Task: estimate the PBEsol result for RuAl₂ in Fddd, orthorhombic (remark: doubtful: the gap is so narrow that the bands may be crossed or inverted).
Answer: computed smallest direct gap 1.209 eV

Q: What does r²SCAN give for CsAgSe₄(001) surface in P2₁2₁2₁, orthorhombic (13.9 Å film)?
A: The computed smallest direct gap is 1.544 eV.
Experimentally, bulk CsAgSe4 (P212121) has a band gap of 1.63 eV (optical diffuse reflectance).

Q: What does PBEsol give for SrReO₃(110) surface in C2/m, monoclinic (15.6 Å film)?
A: The computed smallest direct gap is 0.720 eV.

Task: estimate the HSE06 result for BeZn₄S₅(100) surface in I-4m2, tetragonal (7.4 Å film).
Answer: computed smallest direct gap 3.905 eV